Simulation summary

| Compound | Symmetry | System | Theory | Remark | Result | expt. |
|---|---|---|---|---|---|---|
| 1T-hafnium disulphide | - | P = 1 GPa | HSE06+D3(BJ) | - | calculated bandgap energy 1.70 eV | HfS2 (CdI2-type layered hexagonal, P-3m1) at ambient pressure: band gap 2.01 eV (single crystal, 300 K, optical absorption) |
| Al6Si5 | R-3c | -1.6% biaxial strain in the (0001) plane | r²SCAN+D3(BJ)-ATM | - | average volume per atom 18.6 Å³/atom | - |
| YZnSn$_{2}$ | P4/nmm | +1% (001) biaxial strain, out-of-plane dimension fixed | r2SCAN | - | density of states N(E) averaged over approximately E$_{F}$ ± 0.2 eV 0.380 states/eV per atom; strain energy 2.336 meV/atom; direction-averaged in-plane stress σ$_{ip}$ (positive for tension) 1.587 GPa | - |
| In$_{4}$Al$_{2}$PSb$_{5}$ | P3m1 | biaxially strained by +1.5% in the (0001) plane | r2SCAN | - | average volume per atom 32.3 Å³/atom | - |
| HfIn$_{2}$ | P4/mmm | - | HSEsol | - | elastic stiffness c13 67.25 GPa; elastic stiffness c33 175.5 GPa; elastic stiffness c44 19.44 GPa; Poisson's ratio (Voigt–Reuss–Hill average) 0.346; longitudinal sound velocity v$_{l}$ (polycrystalline) 3.465 km s⁻¹; polycrystalline shear wave velocity 1.682 km s⁻¹ | - |
| YFeSi | P4/nmm | - | OFR2 | - | formation energy from the elements -0.63 eV per atom | - |
| Pb2GeSiS8 | C2/m | - | HSE06 | - | calculated bandgap energy 0.51 eV | - |
| Cu$_{2}$GeTe$_{3}$ (copper germanium telluride) | Imm2 | under uniaxial strain of -0.75% in the [001] direction | r2SCAN | - | longest Ge–X distance (X = first-shell neighbor) 2.710 Å; average transverse strain 0.289 % | - |
| Pd3Al2 | I4/mmm | - | r2SCAN | - | formation energy from the elements -0.86 eV per atom | - |
| SrCaMgAsSb | Cmc21 | - | PBEsol | - | Debye temperature from elastic wave velocities 266.2 K | - |
| CdBe$_{3}$S$_{3}$Se | Pmm2 | under uniaxial strain of +3% in the [100] direction | TM | - | strain energy 5.253 meV/atom; uniaxial normal stress (compression negative) 3.284 GPa | - |
| Hg$_{2}$B | P-3m1 | - | OFR2 | - | average volume per atom 18.5 Å³/atom | - |
| Ga3BNAs3 | Amm2 | - | r2SCAN | - | frequency of the lowest Γ-point optical mode (negative values denote imaginary frequencies) 78.76 cm-1 | - |
| HfWB$_{2}$ | Amm2 | - | rSCAN | - | density of states N(E) averaged over approximately E$_{F}$ ± 0.2 eV 0.156 states/eV per atom; average v$_{F}$ 5.178 10⁵ m/s | - |
| In$_{4}$Ga$_{3}$P$_{3}$As$_{4}$ | R3m | under uniaxial strain of -1.5% in the [0001] direction | HSE06 | - | average volume per atom 24.7 Å³/atom | - |
| Zn$_{5}$S$_{2}$SeTe$_{2}$ | Cm | biaxially strained by -2% in the (001) plane | HSE06 | - | frequency of the lowest Γ-point optical mode (negative values denote imaginary frequencies) 50.22 cm-1 | - |
| Cu$_{2}$GaBiO$_{6}$ | R3 | - | rSCAN | doubtful: it includes the strain energy of another functional's geometry | formation energy from the elements -1.07 eV per atom | - |
| CsLiZnS$_{2}$ | I-4m2 | - | PBEsol | - | average volume per atom 22.1 Å³/atom | - |
| SrMgPd$_{6}$ | P4/mmm | - | SCAN | - | calculated bandgap energy 0.00 eV | - |
| theta-aluminium oxide | - | under uniaxial strain of -1% in the [010] direction | r2SCAN | - | average volume per atom 9.3 Å³/atom | unstrained Al2O3 (C2/m): volume 9.37 Å³/atom (diffraction) |
| Ti2ZrNi4Sb4 | I-42m | +1.5% shear strain between [100] and [001] | LDA | - | calculated bandgap energy 0.75 eV | - |
| VRh3 | Pm-3m | +0.75% uniaxial strain along [111] | HSE12 | - | frequency of the lowest Γ-point optical mode (negative values denote imaginary frequencies) 109.3 cm-1 | - |
| PtAgCu | I4mm | at the lattice parameters of AuAgCu | SOGGA11 | - | calculated bandgap energy 0.00 eV | - |
| InSiO3 | P-31m | - | HSE06 | - | formation energy from the elements -1.99 eV per atom | - |